First-principles data

* LuAuSn in P63mc, at 4.5 GPa: PBEsol density of states at the Fermi energy 0.150 states/eV per atom
* InTe, two-dimensional structure, ε_biax = +1% in plane: LDA lowest optical phonon frequency at Γ (imaginary shown as negative) 31.48 cm^-1
* Cl₄Cs₆O in R3̄c, uniaxial [0001] strain of +2%: PBEsol computed band-gap energy 2.27 eV
* C₂GaNb in P6₃mc, +3% biaxial (112̄0) strain at constant perpendicular cell length: MACE-MPA-0 (machine-learned potential) (remark: doubtful: it relaxed to a cell whose proportions differ from the given one's by over 8%) lowest optical phonon frequency at Γ (imaginary shown as negative) 79.81 cm^-1
* BiSbSeTe₂, two-dimensional structure, ε_biax = +1% in plane: PBEsol total energy per atom referenced to zero strain 1.496 meV per atom, average in-plane stress σ_2D (+ tensile, − compressive) 0.771 N/m
* BiKLa in I4/mmm: PBE V/N 42.0 Å^3/atom
* Ag in C2/m, (001) in-plane biaxial strain of +1.2%: PBE d_max from Ag to its first coordination shell 2.963 angstrom, (001) out-of-plane strain -1.738 %
* GaIn₆P₇ in R3m: PBEsol V/N 24.6 Å^3/atom
* TaMo7N8 in P3m1: MACE-MPA-0 (machine-learned potential) (remark: without LO-TO splitting) highest Γ-point phonon frequency 635 cm^-1
* rock-salt ClNa in Fm3̄m, under 4 GPa pressure: PET-OMat-S+D3(BJ) (machine-learned potential) V/N 19.4 Å^3/atom; vs experimental value: ClNa (Fm-3m) at ambient pressure: volume = 22.43 Å³/atom (diffraction)
* α-GaO₄P in P3₁21, under 4 GPa pressure: LDA ε(0) 6.5; vs experimental value: GaO4P (low-temperature form, point group 32, P3121) at ambient pressure: static permittivity = 5.8 (single crystal, along a, 298 K, clamped)
* HfO₄Zr in Pc: r²SCAN effective mass of electrons 1.37 mₑ